{"compound": "Na3KSi4", "space_group": "#9", "method": "r²SCAN", "volume per atom [Å^3/atom]": 25.7}
{"compound": "NiW2C2", "space_group": "#139", "method": "r²SCAN", "E_f [eV per atom]": 0.16}
{"compound": "AuMnF5", "space_group": "#15", "method": "r2SCAN+U", "E_f [eV per atom]": -1.99}
{"compound": "KFeMo2O8", "space_group": "P-3m1", "method": "r2SCAN+U", "net magnetization [Bohr magnetons per atom]": 0.00}
{"compound": "TaNCl", "space_group": "#59", "system": "compare: mixture", "method": "PBE", "PBE-optimized volume [Å^3/atom]": 20.35, "PBE formation energy [eV per atom]": -1.179}
{"compound": "PdBi2", "space_group": "Pnnm", "system": "compare: structure", "method": "PBE", "PBE-optimized volume [Å^3/atom]": 27.44, "PBE formation energy [eV per atom]": -0.203, "experimental value": "PdBi2 (I4/mmm): volume 24.46 Å³/atom (diffraction)"}
{"compound": "fluorite-type NbH2", "space_group": "Fm-3m", "method": "r²SCAN", "bulk modulus K [GPa]": 187}
{"compound": "BrCl", "space_group": "C2/m", "method": "r2SCAN+rVV10", "E_f [eV per atom]": 0.01}
{"compound": "GaZn2Si2As5", "space_group": "#5", "method": "r²SCAN", "volume per atom [Å^3/atom]": 21.7}
{"compound": "CuPt2Ta", "space_group": "#139", "method": "r²SCAN", "volume per atom [Å^3/atom]": 14.8}
{"compound": "NiFeGe", "space_group": "#62", "method": "r²SCAN", "net magnetization [Bohr magnetons per atom]": 0.00}
{"compound": "Sc2K2GeSe5", "space_group": "#160", "method": "HSE06", "calculated electronic band gap [eV]": 1.76}
{"compound": "TaLi2SbO6", "space_group": "#148", "method": "r2SCANh", "calculated minimum direct band gap [eV]": 5.23, "crystal density [g/cm3]": 6.59, "ΔE vs. competing phases [meV/atom]": 16}
{"compound": "Rh2MgB2", "space_group": "#70", "method": "r²SCAN", "crystal density [g/cm3]": 6.26, "ΔE vs. competing phases [meV/atom]": 63, "cohesive energy (E_coh) [eV per atom]": 5.42, "Fermi-level density of states [per eV per atom]": 0.06}
{"compound": "Al3O3(BO3)", "space_group": "P63/m", "method": "HSE06", "calculated minimum direct band gap [eV]": 6.70, "crystal density [g/cm3]": 3.46, "ΔE vs. competing phases [meV/atom]": 58}
{"compound": "CeRu2Si2", "space_group": "I4/mmm", "method": "r²SCAN", "net magnetization [Bohr magnetons per atom]": 0.19}
{"compound": "manganese sesquioxide (Mn2O3)", "space_group": "#15", "method": "r2SCAN+U", "E_f [eV per atom]": -1.96, "experimental value": "Mn2O3 (phase not stated): formation enthalpy -959.8 kJ/mol (298 K)"}
{"compound": "Rb2PdAu2(CN)4", "space_group": "C2/c", "method": "r2SCANh", "calculated minimum direct band gap [eV]": 3.73, "calculated band gap with SOC [eV]": 3.68, "crystal density [g/cm3]": 4.57, "ΔE vs. competing phases [meV/atom]": 252}
{"compound": "CrMnRbSe2", "space_group": "#119", "method": "r²SCAN", "energetic preference for ferromagnetism over the lowest-lying alternative ordering [meV per magnetic atom]": -568}
{"compound": "RuFe2Ba3O9", "space_group": "#166", "method": "r²SCAN", "calculated electronic band gap [eV]": 0.00}
{"compound": "Ho3W2B10", "space_group": "P2/m", "method": "PBE", "volume per atom [Å^3/atom]": 10.9}
{"compound": "AlAuTe2", "space_group": "#122", "method": "r2SCAN+rVV10", "net magnetization [Bohr magnetons per atom]": 0.00}
{"compound": "Ni2Co2LaB4", "space_group": "#77", "method": "PBE", "shear modulus of elasticity [GPa]": 68, "elastic modulus [GPa]": 182}
{"compound": "Pt5LaSb", "space_group": "#166", "method": "r²SCAN", "volume per atom [Å^3/atom]": 18.8}
{"compound": "LiPN2", "space_group": "I-42d", "method": "derived from the RPA on formation and cohesion (on PBEsol's orbitals)", "random-phase approximation (RPA) formation energy E_f normalized per N atom [eV]": -1.64}
{"compound": "B2 iron monosilicide", "method": "r²SCAN", "volume per atom [Å^3/atom]": 10.1}
{"compound": "Ga2Zn2La", "space_group": "#129", "method": "r²SCAN", "E_f [eV per atom]": -0.57}
{"compound": "Al6RhGd2Si4", "space_group": "#166", "method": "r²SCAN", "volume per atom [Å^3/atom]": 19.4}
{"compound": "niobium iron antimonide (NbFeSb)", "space_group": "#186", "method": "r²SCAN", "E_f [eV per atom]": -0.04}
{"compound": "FeCsO2", "space_group": "#46", "method": "PBE", "largest local moment [Bohr magnetons]": 3.18, "magnetization [T]": 0.00, "energetic preference for ferromagnetism over the lowest-lying alternative ordering [meV per magnetic atom]": -681, "experimental value": "FeCsO2 (Pbca): ordered moment 3.9 μB (for Fe, neutron powder diffraction)"}
{"compound": "Cu3Au2O6", "space_group": "C2", "method": "r²SCAN", "maximum altermagnetic spin splitting [eV]": 0.29, "mean altermagnetic band splitting [eV]": 0.050, "E(lowest non-altermagnetic order) − E(lowest altermagnetic order) [meV per magnetic atom]": 0.5}
{"compound": "RbCuF3", "space_group": "Pbam", "method": "r²SCAN", "largest local moment [Bohr magnetons]": 0.72, "magnetization [T]": 0.00, "energetic preference for ferromagnetism over the lowest-lying alternative ordering [meV per magnetic atom]": -32}